| crystal | space group | case | functional | remark | result | lab value |
|---|---|---|---|---|---|---|
| Heusler TiCo2Al | Fm-3m | +1% uniaxial strain along [001] | LDA+SOC | - | net spin moment 0.15 Bohr magnetons per atom | unstrained TiCo2Al (Fm-3m): saturation moment per atom = 0.185 μB |
| tetragonal TaVSi$_2$As$_2$ | P4mm, No. 99 | (110) plane strained biaxially by +3.6% | hybrid DFT (HSE06) | - | atomic volume 15.9 Å³ per atom | - |
| C9H3Cl2NO2S | C2/c | at 3 GPa | DFT-LDA | - | conduction-band effective mass 4.47 m₀ | - |
| rhombohedral Hf$_2$Mn$_3$Ru | R-3m, No. 166 | - | DFT (PBEsol) | - | atomic volume 14.2 Å³ per atom | - |
| rhombohedral KNaSrCaI$_6$ | R3, No. 146 | - | rMS-RPBEl | doubtful: it includes the strain energy of another functional's geometry | formation energy -1.58 eV per atom | - |
| tetragonal Ba$_3$ZnN$_2$O | P4/mmm, No. 123 | - | MS-B86bl | - | atomic volume 22.5 Å³ per atom | - |
| trigonal CoAgCu$_2$Al$_6$ | P3m1, No. 156 | - | DFT-LDA | - | atomic volume 14.4 Å³ per atom | - |
| cubic MnCuCoAl | F-43m, No. 216 | - | r²SCAN+rVV10 | - | atomic volume 12.3 Å³ per atom | - |
| monoclinic InAl$_2$GaSb$_3$As | Pm, No. 6 | (001) plane strained biaxially by +1% | DFT (r2SCAN) | - | lattice parameter a 7.200 Å; unit cell dimension b 4.379 Å; c-axis lattice parameter 7.467 Å; volumetric mass density 4.787 g/cm3; mean nearest-neighbour distance 2.616 Å; shortest center-to-vertex distance in the Ga coordination polyhedron 2.604 Å | - |
| monoclinic Sn$_3$Bi$_2$Se$_3$Te$_3$ | C2/m, No. 12 | (010) plane strained biaxially by +1% | DFT (r2SCAN) | - | atomic volume 31.8 Å³ per atom | - |
| GaSe | I4/mmm | - | hybrid DFT (HSE06) | doubtful: it includes the strain energy of another functional's geometry | formation energy -0.43 eV per atom | GaSe (phase not stated): formation enthalpy = -146.4 kJ/mol, or -0.7587 eV/atom (298 K) |
| rhombohedral CdHg$_2$Zn$_2$S$_5$ | R3m, No. 160 | at 8 GPa | DFT-LDA | - | theoretical min. direct gap 0.281 eV | - |